Computed values

BiZn(OH)Te2·5H2O in Cm was studied in HSE06 with spin-orbit coupling, where its fraction of the CBM spin texture along a single axis (HSE06) equals 79 %, its HSE06 spin-splitting energy ΔE at the CBM equals 193 meV, its energy gap E_g from the HSE06 hybrid functional with spin–orbit interaction equals 0.87 eV, its spin splitting at the top of the valence band with the HSE06 hybrid functional equals 129 meV, its CBM k-linear spin-splitting strength (HSE06+SOC) equals 2.12 eV Å and its overall single-axis fraction of the CBM spin texture (HSE06) equals 79 %.

Within HSE06 with spin-orbit coupling, BiSbAsTe3SI in Pm is found to have a fraction of the CBM spin texture along a single axis (HSE06) of 52 %, a HSE06 spin-splitting energy ΔE at the CBM of 27 meV, an energy gap E_g from the HSE06 hybrid functional with spin–orbit interaction of 0.44 eV, a fraction of the valence-band-edge spin texture along a single axis (HSE06) of 59 %, a spin splitting at the top of the valence band with the HSE06 hybrid functional of 35 meV and a HSE06 k-linear spin-splitting coefficient at the VBM of 1.00 eV Å.

alpha-BiB3O6 was studied in HSE06 with spin-orbit coupling, where its fraction of the CBM spin texture along a single axis (HSE06) equals 63 %, its HSE06 spin-splitting energy ΔE at the CBM equals 348 meV, its energy gap E_g from the HSE06 hybrid functional with spin–orbit interaction equals 4.93 eV, its spin splitting at the top of the valence band with the HSE06 hybrid functional equals 57 meV, its CBM k-linear spin-splitting strength (HSE06+SOC) equals 0.89 eV Å and its overall single-axis fraction of the CBM spin texture (HSE06) equals 61 %. In experiments on it, the band gap is 4.55 eV (single crystal).